{"formula": "Ti3S3Se2Te", "sg": "P3m1", "xc": "HSEsol+SOC", "computed E_gap [eV]": 0.00}
{"formula": "GaBP2", "sg": "P-4m2", "case": "-0.8% uniaxial strain along [100]", "xc": "GW (G₀W₀@HSE06)", "computed E_gap [eV]": 1.42}
{"formula": "Co2LuLaSi2", "sg": "Imma", "case": "+2.4% uniaxial strain along [100], other dimensions held", "xc": "DFT-HSE06", "remark": "doubtful", "computed E_gap [eV]": 0.26}
{"formula": "ZnNaP", "sg": "P-6m2", "xc": "DFT-HSE06", "computed E_gap [eV]": 1.15}
{"formula": "ZrAgKF6", "sg": "P312", "case": "at 10 GPa", "xc": "DFT-HSE06", "computed E_gap [eV]": 5.09}
{"formula": "Hf3C2N", "sg": "P-3m1", "xc": "r²SCAN+SOC", "computed E_gap [eV]": 0.00}
{"formula": "MAX-phase Ti2GeC", "xc": "DFT-HSE06", "computed E_gap [eV]": 0.00, "experimental value": "band gap = 0 eV (a metal, no gap)"}
{"formula": "In2K3Cl5", "sg": "I4/mmm", "case": "on the lattice of K3In2Br5", "xc": "DFT-HSE06", "computed E_gap [eV]": 3.15}